Within HSE03, orthorhombic vanadium boride (V3B4) (Immm, #71) is found to have an electronic density of states near the Fermi level (within about 0.2 eV) of 0.315 states/eV per atom.

θ-TaN (P-6m2) (-0.75% biaxial strain in the (10-10) plane) was studied in DFT (PBEsol), where its lowest ω_opt(Γ) (< 0 if imaginary) equals 537.9 cm-1.

Within MACE-MPA-0 (machine-learned potential), cubic Si4C3Ge (P-43m, #215) (-1.5% biaxial strain in the (001) plane) is found to have a mean atomic volume of 13 Å³ per atom.

Within DFT-LDA, monoclinic Ti2MoS5Se (Cm, #8) is found to have an electronic density of states near the Fermi level (within about 0.2 eV) of 0.552 states/eV per atom.

Within DFT (PBEsol), monoclinic copper scandium aluminum oxide (Cu3ScAl2O6) (C2/m, #12) is found to have a B_0 of 168 GPa.

VSiSb (P4/nmm) (on the lattice of NbSiSb) was studied in r2SCAN meta-GGA, where its calculated band gap equals 0.0 eV.

orthorhombic intermetallic TaIr (Pnma, #62) was studied in DFT (PBEsol), where its B_0 equals 263 GPa.

tetragonal intermetallic AuPd2Zn (I4/mmm, #139) was studied in rev-vdW-DF2, where its electronic density of states near the Fermi level (within about 0.2 eV) equals 0.289 states/eV per atom and its average Fermi velocity equals 8.162 10⁵ m/s.

Within DFT (PBEsol), tetragonal Ga3N2As (I-4m2, #119) (remark: doubtful) is found to have an electrical resistivity at 300 K of 102 μΩ·cm.

Within r²SCAN+SOC, trigonal magnesium copper antimonide (Mg2Cu3Sb) (P-3m1, #164) is found to have a heat of formation of 0.0 eV atom⁻¹.

wolframite indium tantalate (P2/c, #13) (-0.5% biaxial strain in the (001) plane) was studied in r2SCAN meta-GGA, where its mean atomic volume equals 12 Å³ per atom. Experiment gives unstrained InTaO4 (P2/c) a volume of 11.98 Å³/atom (diffraction).

Within HSE06 hybrid DFT, tetragonal rubidium potassium sulfide (RbK3S2) (P-4m2, #115) (on the lattice of CsK3S2) is found to have a calculated band gap of 3.0 eV.

Within DFT (PBEsol), tetragonal calcium iron ruthenium germanide (CaFeRuGe2) (I-4m2, #119) is found to have a C13 of 88.34 GPa, a C33 of 155.4 GPa, a C44 of 57.17 GPa, a largest local magnetic moment (spin contribution) of 1.817 μB, a Poisson's ratio (Voigt–Reuss–Hill average) of 0.307 and a longitudinal sound speed in the polycrystalline material of 5.138 km s⁻¹.

Within rVV10, HfPtSSe3 (P3m1) (+3% biaxial strain in the (0001) plane) (remark: without LO-TO splitting) is found to have a highest Γ-point phonon frequency of 265 cm-1.

rutile VO2 (P42/mnm) (at 2.5 GPa) was studied in BLYP, where its magnetization M equals 0.3 μB per atom.

Within MS-PBEl, rhombohedral potassium calcium bromide (R-3, #148) is found to have a mean atomic volume of 39 Å³ per atom.

monoclinic copper aluminum gallium sulfide (Cu4AlGaS6) (Cm, #8) (-1.2% biaxial strain in the (001) plane) was studied in HSE06 hybrid DFT, where its electronic density of states near the Fermi level (within about 0.4 eV) equals 0.394 states/eV per atom, its E(ε) − E(0) equals 2.410 meV per atom and its mean biaxial stress (tension positive) equals -1.704 GPa.

Within PBEsol+DMFT, AlB2-type MnB2 (P6/mmm) is found to have a largest paramagnetic-state d-shell local moment at long times of 1.801 μB and a maximum equal-time d-shell moment of 2.491 μB.

Within DFT (PBEsol), YMn2Hg (R3m) (remark: doubtful: the cell is unstable against strain in DFT) is found to have a C11 of -174.8 GPa, a C12 of -248.5 GPa, a C13 of 43.15 GPa, a C33 of 92.48 GPa and a C44 of 47.42 GPa.

trigonal HfWS2Te2 (P3m1, #156) was studied in HSE06 hybrid DFT (remark: doubtful: it includes the strain energy of another functional's geometry), where its heat of formation equals -0.7 eV atom⁻¹.

tetragonal lanthanum ruthenium copper boride (LaRuCuB2) (I-4m2, #119) was studied in DFT (PBEsol), where its electrical resistivity at 300 K equals 25 μΩ·cm.

Within DFT (PBEsol), rhombohedral intermetallic BaCuInSn (R3m, #160) is found to have a mean atomic volume of 28 Å³ per atom.

Within r²SCAN+SOC, rhombohedral intermetallic PdAl (R-3m, #166) is found to have an electronic density of states near the Fermi level (within about 0.4 eV) of 0.305 states/eV per atom.

Within DFT (PBEsol), orthorhombic intermetallic MnSn4 (Fmmm, #69) is found to have a magnetization M of 0.0 μB per atom.